At the r2SCAN meta-GGA level, Sr2Sc2Sn2O [I4/mmm] shows a color coordinate L* of 70, an a* coordinate in CIELAB color space of -3, a colour coordinate b* of 1 and a colour coordinate C* (CIELAB) of 4.
According to r2SCAN meta-GGA, tetragonal TbAg2Si2 [I4/mmm, No. 139] has an ε′(633 nm) of 0.01 and an imaginary part of the dielectric function at 633 nm of 16.
According to r2SCAN meta-GGA, orthorhombic Ba2PdGe3 [Fmmm, No. 69] has a color coordinate L* of 67, an a* coordinate in CIELAB color space of 0.00, a colour coordinate b* of -4 and a colour coordinate C* (CIELAB) of 4.
Experiment gives RhSb2 (P21/c) a density of 8.89 g/cm³ (X-ray density). According to r2SCAN meta-GGA, arsenopyrite-type RhSb2 has a shear modulus G of 68.4 GPa, a Young's modulus E of 171 GPa, a Poisson ratio of 0.25, a mass per unit volume of 8.65 g/cm^3, an incompressibility K of 113 GPa and a universal anisotropy of 0.75.
According to r2SCAN+rVV10, orthorhombic Fr2LiBr3 [Cmcm, No. 63] has a m*_DOS (electrons) of 0.32 m_e, an electron effective density of states (Nc) at 300 K of 4.6e+18 cm⁻³, an energy offset of the second conduction band from the first of 0.81 eV, an effective mass (holes) of 2.5 m_e, a hole density-of-states effective mass of 3.8 m_e and an effective DOS N_v (T = 300 K) of 1.9e+20 cm⁻³.
At the r2SCAN meta-GGA level, cubic PdAuZnAl [F-43m, No. 216] shows an ε″ (interband, 0.5 eV) of 33, an ε″ (interband, 0.75 eV) of 7.5, an ε″ (interband, 1 eV) of 2.8, an ε″ (interband, 1.25 eV) of 1.4, an ε″ (interband, 1.5 eV) of 0.81 and an ε″ (interband, 2 eV) of 0.39.
At the r2SCAN meta-GGA level, tetragonal FeCoNi [I4mm, No. 107] shows a formation enthalpy of -0.04 eV/atom.
At the r2SCAN meta-GGA level, tetragonal CaMgAu5 [I-4m2, No. 119] shows a 5d orbital population per Au atom (occupied states) of 9.8 and a centre of gravity of the occupied Au 5d states with respect to the Fermi energy of -4.59 eV.
Measurements on ZrVP (Pnma) find a volume of 15.39 Å³/atom (diffraction). According to r2SCAN meta-GGA, tetragonal ZrVP [P4/nmm, No. 129] has a volume of 15.4 Å^3/atom.
At the HSE06 hybrid DFT level, triclinic Ag3Br5 [P-1, No. 2] shows a theoretical minimum direct energy gap of 1.69 eV and a theoretical SOC-corrected band gap of 1.52 eV.
According to r2SCAN+rVV10, monoclinic C13H21NO2S2 [P21, No. 4] has a volume of 8.9 Å^3/atom.
At the r2SCAN shifted to the HSE06 gap level, meisserite (Na5UO2(HSO4)(SO4)3·H2O) shows a static index of refraction (electronic only) of 1.59, an optical permittivity ε_opt of 2.53, an index of refraction n for 589 nm light of 1.61, a long-wavelength birefringence of 0.034, a birefringence at 589 nm of 0.032 and an Abbe coefficient of 41.